{"formula": "MgCdCl2", "sg": "P63/mmc, No. 194", "xc": "PET-OMat-S (machine-learned potential)", "remark": "doubtful: it includes the strain energy of another functional's geometry", "ΔHf [eV/atom]": -1.40}
{"formula": "Cu3RuF7", "sg": "Cm, No. 8", "xc": "DFT (r2SCAN)", "calculated VBM–CBM gap [eV]": 0.00}
{"formula": "Cs2PoI6", "sg": "Fm-3m, No. 225", "case": "ε_biax = +4.5% in the (110) plane", "xc": "r2SCAN+D3(BJ)", "volume [Å^3/atom]": 49.4, "measured": "unstrained Cs2PoI6 (Fm-3m): volume 45.52 Å³/atom (diffraction)"}
{"formula": "YbPt", "sg": "Pm-3m, No. 221", "case": "ε_biax = -1.2% in the (111) plane", "xc": "PET-OMat-S (machine-learned potential)", "volume [Å^3/atom]": 20.0, "measured": "unstrained YbPt (Pnma): volume 20.63 Å³/atom (diffraction)"}
{"formula": "ZrHf3Si3Ge", "sg": "Pm, No. 6", "xc": "DFT (r2SCAN)", "average of the 7 shortest interatomic distances from the Hf site [angstrom]": 2.770}
{"formula": "BaLuO6I", "sg": "P312, No. 149", "xc": "TASK", "average electron effective mass [mₑ]": 0.88}
{"formula": "Mg2InSbO6", "sg": "R3, No. 146", "case": "[0001] axis strained uniaxially by -2%", "xc": "hybrid DFT (HSE06)", "volume [Å^3/atom]": 11.1}
{"formula": "chalcopyrite CdSnAs2", "case": "[100] axis strained uniaxially by +2%", "xc": "LAK", "calculated VBM–CBM gap [eV]": 0.22, "measured": "unstrained CdSnAs2 (chalcopyrite, I-42d): band gap 0.26 eV (298 K)"}
{"formula": "Zr2V2C3N", "sg": "R-3m, No. 166", "xc": "DFT (r2SCAN)", "calculated density [g/cm^3]": 6.386, "nearest-neighbor distance averaged over all atoms [angstrom]": 2.195, "lattice parameter a [angstrom]": 3.148, "c-axis length [angstrom]": 30.40, "average of the 6 shortest interatomic distances from the V site [angstrom]": 2.139}
{"formula": "NbRu4Al3", "sg": "Cmmm", "case": "-1.6% biaxial strain in the (100) plane", "xc": "DFT (r2SCAN)", "first-shell Nb bond distance (max.) [angstrom]": 3.051, "relative change in the (100) interplanar spacing [%]": 1.176}
{"formula": "Ta3Nb3W4Mo4", "sg": "Amm2, No. 38", "case": "ordered, space group Amm2, 33% unlike pairs", "xc": "SOGGA", "remark": "doubtful: it includes the strain energy of another functional's geometry", "ΔHf [eV/atom]": -0.06}
{"formula": "AgHg5Cu", "sg": "I4mm, No. 107", "xc": "AM05", "electronic density of states near the Fermi level (within about 0.2 eV) [states/eV per atom]": 0.311}
{"formula": "Cs6OSe2", "sg": "P-3m1, No. 164", "xc": "MS2", "remark": "doubtful: it includes the strain energy of another functional's geometry", "ΔHf [eV/atom]": -1.11}
{"formula": "HgMg4S5", "sg": "I-4", "case": "+3% uniaxial strain along [110]", "xc": "DFT-PBEsol", "volume [Å^3/atom]": 23.2}
{"formula": "Sr5CaHg4", "sg": "P4/mmm, No. 123", "xc": "DFT-PBEsol", "volume [Å^3/atom]": 33.2}
{"formula": "Hg3PbTe4", "sg": "P-43m, No. 215", "xc": "DFT (r2SCAN)", "remark": "without LO-TO splitting", "highest Γ-point phonon frequency [cm^-1]": 118}
{"formula": "In3GaN4", "sg": "R-3m, No. 166", "case": "at 5 GPa", "xc": "DFT-PBEsol", "volume [Å^3/atom]": 11.5}
{"formula": "In6AlSb7", "sg": "R3, No. 146", "xc": "vdW-DF3-opt1", "ΔHf [eV/atom]": -0.09}
{"formula": "CaSiP2O8", "sg": "C2/c, No. 15", "xc": "MACE-MPA-0+D3(BJ) (machine-learned potential)", "ΔHf [eV/atom]": -2.81}
{"formula": "CuPbF6", "sg": "P3, No. 143", "xc": "DFT (r2SCAN)", "ΔHf [eV/atom]": -1.96}
{"formula": "KAsSeTe", "sg": "R3m, No. 160", "xc": "hybrid DFT (HSE06)", "volume [Å^3/atom]": 28.9}
{"formula": "Ba4Pt2AuZn", "sg": "P-6m2, No. 187", "xc": "DFT (LDA)", "calculated VBM–CBM gap [eV]": 0.00}
{"formula": "CdAlSbSe", "sg": "R3m, No. 160", "xc": "vdW-DF-cx", "lowest zone-centre optic mode frequency (negative when imaginary) [cm^-1]": 39.55}
{"formula": "C8H24N6NiO4", "sg": "P-1", "xc": "hybrid DFT (HSE06)", "total magnetic moment per atom [μB/atom]": 0.05}